Calculated properties

Crystal & Symmetry & System & Functional & Remark & Result & experimental value \\
\hline
AgMg$_2$GaS$_4$ & No. 121 & - & r2SCAN & - & hole eff. mass (directional harmonic avg.) 1.988 m_e & - \\
Li$_2$PbGeSe$_3$S & No. 8 & - & evGW@r2SCAN & doubtful: the result may have an error that comes from the set-up or the analysis & calculated band-gap energy 2.60 eV & - \\
In2Ga2NP2As & Pmm2 & - & optB88-vdW & - & calculated band-gap energy 0.00 eV & - \\
In5GaP4Sb2 & C222 & +1% uniaxial strain along [010] & B1WC & - & calculated direct gap E$_g$,dir 0.548 eV & - \\
BiSb7 & R3m & - & HSE06 & - & transverse wave speed c$_T$ in a polycrystalline solid 1.877 km/s; θ$_D$ from the mean sound velocity 195.0 K & - \\
Ga$_2$NAs & No. 156 & ε$_{biax}$ = -0.5% in the (0001) plane & HSE06 & - & calculated band-gap energy 0.00 eV & - \\
chalcopyrite copper gallium diselenide & - & - & PET-OMat-S (machine-learned potential) & - & cell volume per atom 22.6 A^3/atom & volume 21.76 Å³/atom (293 K, diffraction) \\
scandium vanadate & No. 141 & keeping the DyVO$_4$ lattice & PBEsol & - & average nearest-neighbour interatomic distance 1.822 Å; average Sc-site bond length (8 nearest neighbors) 2.339 Å & - \\
Pt$_5$SiAs & No. 123 & - & HSEsol & without LO-TO splitting & highest optical phonon frequency at Γ 262 cm^-1 & - \\
BeCdSeTe & No. 25 & ε$_{biax}$ = +1% in the (100) plane & HSE06 & - & longest Te–neighbour distance in the first coordination sphere 2.477 Å; strain along the (100) plane normal -0.703 % & - \\
Sc6CuP2 & P-62m & - & HSE06 & - & elastic constant C$_{13}$ 58.87 GPa; elastic constant C$_{33}$ 120.2 GPa; elastic constant C$_{44}$ 63.65 GPa; maximum atom-resolved spin moment 0.653 μ_B; Poisson's ratio (Voigt–Reuss–Hill average) 0.244; polycrystalline longitudinal sound velocity 6.499 km/s & - \\
Rb$_2$PbSe$_2$O$_8$ & No. 166 & - & rVV10 & - & hole eff. mass (directional harmonic avg.) 2.833 m_e & - \\